First-principles data

monoclinic BiMnO3 (bismuth manganese trioxide) (C2/c) | B3LYP | volume 13 Å³/atom
full-Heusler SnNbNi2 | MS2 | volume 14 Å³/atom; vs experimental value: volume 14.58 Å³/atom (diffraction)
trigonal FeVSb (P-3m1) | DFT-r2SCAN | volume 16 Å³/atom
SrCrO3 (I4/mcm) | r2SCAN+U | volume 11 Å³/atom
SrLa2C (P-3m1) | DFT-r2SCAN | volume 34 Å³/atom
triclinic Ti3AtCl7 (P1) | r2SCAN+U+rVV10 | volume 27 Å³/atom
monoclinic AuBa4SbI2 (P2/m) | r2SCAN+rVV10 | volume 43 Å³/atom
niobium iron antimonide half-Heusler | revTPSS | volume 17 Å³/atom
rhombohedral PtLa2Ba (R3m) | DFT-r2SCAN | volume 42 Å³/atom
monoclinic Ca6N3Se (P21/m) | DFT-r2SCAN | volume 20 Å³/atom
paraguanajuatite (dibismuth triselenide) | DFT-HSE06 | volume 31 Å³/atom; vs experimental value: volume 28.38 Å³/atom (diffraction)
La3CoGa2 (C2/c) | DFT-r2SCAN | volume 26 Å³/atom
orthorhombic Bi2Ca5As (Pnma) | r2SCAN+rVV10 | volume 30 Å³/atom
orthorhombic NbSr5N4F2 (Amm2) | DFT-r2SCAN | volume 19 Å³/atom
triclinic MnCuFrF6 (P-1) | r2SCAN+U | volume 16 Å³/atom
triclinic La3BCCl3 (P-1) | DFT-r2SCAN | volume 22 Å³/atom; vs experimental value: La3BCCl3 (P21/m): volume 22.15 Å³/atom (diffraction)